At the r2SCAN+rVV10 level, trigonal Cs4Nb2O7 (P-3m1, no. 164) shows a mean atomic volume of 23.5 Å3/atom. According to DFT-r2SCAN, Hg3WO6 (P42/mnm) (no spin) has a mean atomic volume of 14.3 Å3/atom. According to DFT-PBE, KOs2O6 (Amm2) has a mean atomic volume of 13.7 Å3/atom. In the lab, KOs2O6 (Fd-3m) shows a volume of 14.25 Å³/atom (diffraction). According to DFT-r2SCAN, Sc2FeAl (Fm-3m) has a mean atomic volume of 18.6 Å3/atom. According to DFT-r2SCAN, hexagonal Y3Sc2Sn3 (P63/mcm, no. 193) has a mean atomic volume of 26.3 Å3/atom. According to r2SCAN+D4, tetragonal thorium oxytelluride (P4/nmm, no. 129) has a mean atomic volume of 21.8 Å3/atom. In the lab, it shows a volume of 21.47 Å³/atom (diffraction). According to DFT-r2SCAN, tetragonal Ni4Zn3Ga (P4/mmm, no. 123) has a mean atomic volume of 11.7 Å3/atom. According to r2SCAN+U, monoclinic CrW2O6 (Cm, no. 8) has a mean atomic volume of 11.0 Å3/atom. At the DFT-r2SCAN level, Au4In3Sn (Pmm2) shows a mean atomic volume of 21.3 Å3/atom. According to DFT-PBE, orthorhombic KNi2P (Pmmn, no. 59) has a mean atomic volume of 19.5 Å3/atom. At the DFT-r2SCAN level, Zr2Mn4P3 (P-62m) shows a mean atomic volume of 13.9 Å3/atom. At the r2SCAN+U level, monoclinic NaPtCrO4 (P21/m, no. 11) shows a mean atomic volume of 12.5 Å3/atom. At the DFT-r2SCAN level, orthorhombic CuScCl4 (Cmcm, no. 63) shows a mean atomic volume of 22.7 Å3/atom. At the r2SCAN+D4 level, triclinic HS2O4F3 (P-1, no. 2) shows a mean atomic volume of 12.5 Å3/atom. According to DFT-r2SCAN, rhombohedral NaSr2NI2 (R-3m, no. 166) has a mean atomic volume of 28.6 Å3/atom. According to r2SCAN+rVV10, FrCs3Cl4 (Im-3m) has a mean atomic volume of 34.7 Å3/atom. At the r2SCAN+rVV10 level, orthorhombic Ca5Mn3O8 (F222, no. 22) shows a mean atomic volume of 12.5 Å3/atom. According to r2SCAN+rVV10, tetragonal Bi2Th3O8I2 (I4mm, no. 107) has a mean atomic volume of 18.8 Å3/atom. At the DFT-r2SCAN level, ZrCoGe (Pnma) shows a mean atomic volume of 15.6 Å3/atom. At the DFT-r2SCAN level, orthorhombic TiCuAs (Pnma, no. 62) shows a mean atomic volume of 14.4 Å3/atom. At the r2SCAN+U level, monoclinic NiRuO3(OH) (Pm, no. 6) shows a mean atomic volume of 10.7 Å3/atom. At the r2SCAN+rVV10 level, orthorhombic PbAl2Te4 (Cccm, no. 66) shows a mean atomic volume of 32.1 Å3/atom. At the DFT-r2SCAN level, alpha-LuAlB4 shows a mean atomic volume of 9.8 Å3/atom. As measured, it has a volume of 9.80 Å³/atom (diffraction). At the r2SCAN+U level, MnPdF6 (P-31c) shows a mean atomic volume of 12.6 Å3/atom.